Computed values

NaP3O8 in C2/m
functional: r2SCAN
band gap E<sub>g</sub> neglecting spin-orbit coupling (r2SCAN): 5.45 eV

Cs<sub>2</sub>Hf<sub>2</sub>O<sub>5</sub> in C2/m
functional: r2SCAN
band gap E<sub>g</sub> neglecting spin-orbit coupling (r2SCAN): 4.57 eV

RbLiHfSe<sub>3</sub> in Cmcm
functional: r2SCAN
band gap E<sub>g</sub> neglecting spin-orbit coupling (r2SCAN): 1.46 eV

Li<sub>2</sub>Sn(OH)<sub>6</sub> in P2<sub>1</sub>/c
functional: r2SCAN
band gap E<sub>g</sub> neglecting spin-orbit coupling (r2SCAN): 4.71 eV

C10H24AlN3 in P-1
functional: r2SCAN
band gap E<sub>g</sub> neglecting spin-orbit coupling (r2SCAN): 4.66 eV

Ca<sub>2</sub>AgBiSe<sub>4</sub> in P2/m
functional: r2SCAN
band gap E<sub>g</sub> neglecting spin-orbit coupling (r2SCAN): 1.13 eV

beta-LiAsSe<sub>2</sub>
functional: r2SCAN
band gap E<sub>g</sub> neglecting spin-orbit coupling (r2SCAN): 0.92 eV
experiment: band gap 1.06 eV (powder)

K3BAs2 in C2/c
functional: r2SCAN
band gap E<sub>g</sub> neglecting spin-orbit coupling (r2SCAN): 1.86 eV